Formula  Space group  Case  lab value  Functional  Remark  Result
Hf₃Ti₃C₄  P3m1  under 12 GPa pressure  -  r2SCAN  -  a 3.120 angstrom; c lattice constant 15.31 angstrom; crystal density 9.354 g cm⁻³; mean nearest-neighbor separation 2.131 angstrom; shortest Hf nearest-neighbour distance 2.162 angstrom; longest Hf–neighbour distance in the first coordination sphere 2.287 angstrom
Fe₂CoNi  Fm3̄m  under 6 GPa pressure  -  PBEsol  -  a 5.572 angstrom; crystal density 8.803 g cm⁻³; mean nearest-neighbor separation 2.413 angstrom; shortest Fe nearest-neighbour distance 2.413 angstrom; longest Fe–neighbour distance in the first coordination sphere 2.413 angstrom; relative volume variation -2.685 %
LiFeS₂  C2/m  (001) plane strained biaxially by +1.5%  -  PBEsol  -  a 5.922 angstrom; lattice parameter b 3.433 angstrom; c lattice constant 5.507 angstrom; crystal density 3.764 g cm⁻³; mean nearest-neighbor separation 2.348 angstrom; shortest S nearest-neighbour distance 2.279 angstrom
Tl₅CrO₄  Pmmn  -  -  PBE+U  -  a 7.333 angstrom; lattice parameter b 7.537 angstrom; c lattice constant 9.380 angstrom
Cd₃ZnS₄  P4̄3m  -  -  PBEsol  -  a 5.705 angstrom; crystal density 4.748 g cm⁻³; mean nearest-neighbor separation 2.406 angstrom; shortest S nearest-neighbour distance 2.340 angstrom; longest S–neighbour distance in the first coordination sphere 2.517 angstrom
CdI2-type hafnium diselenide  -  -  a = 3.76 Å (1T, single crystal, 20 K, electron diffraction in EELS spectrometer), density = 7.46 g/cm³  PBE+D3(BJ)  -  a 3.717 angstrom; c lattice constant 6.065 angstrom; crystal density 7.699 g cm⁻³; mean nearest-neighbor separation 2.669 angstrom; closest interatomic contact involving hafnium 2.669 angstrom
AgZn₂InSe₄  Pm  -  -  LDA  -  a 6.764 angstrom; lattice parameter b 4.047 angstrom; c lattice constant 7.026 angstrom; crystal density 5.779 g cm⁻³; mean nearest-neighbor separation 2.444 angstrom; lattice angle β of the conventional cell 90.06 °
ScSi₂NbO₈  I4̄m2  (001) plane strained biaxially by +1.2%  -  PBE  -  a 6.629 angstrom; c lattice constant 5.924 angstrom; crystal density 4.109 g cm⁻³; mean nearest-neighbor separation 1.727 angstrom; shortest Nb nearest-neighbour distance 2.087 angstrom; longest Nb–neighbour distance in the first coordination sphere 2.184 angstrom
BVO₄  I4̄  -  -  r2SCAN  doubtful  a 4.837 angstrom
In2GaAlS6  P-6m2  at 3 GPa  -  PBEsol  -  a 3.917 angstrom; c lattice constant 15.11 angstrom; crystal density 4.291 g cm⁻³; mean nearest-neighbor separation 2.405 angstrom; shortest In nearest-neighbour distance 2.624 angstrom; longest In–neighbour distance in the first coordination sphere 2.630 angstrom
PbSiCSn  Cm  under 1.5 GPa pressure  -  PBEsol  doubtful: the cells may differ in a second way, such as a distortion that only some of them made, so their differences needn't come from the stated change  a 26.61 angstrom; c lattice constant 5.703 angstrom; crystal density 7.635 g cm⁻³; relative volume variation -3.836 %
NaCoO2  Pmmn  -1% uniaxial strain along [001]  -  PBE  -  a 2.851 angstrom; lattice parameter b 4.839 angstrom; c lattice constant 6.168 angstrom; crystal density 4.446 g cm⁻³; mean nearest-neighbor separation 1.991 angstrom; shortest Co nearest-neighbour distance 1.881 angstrom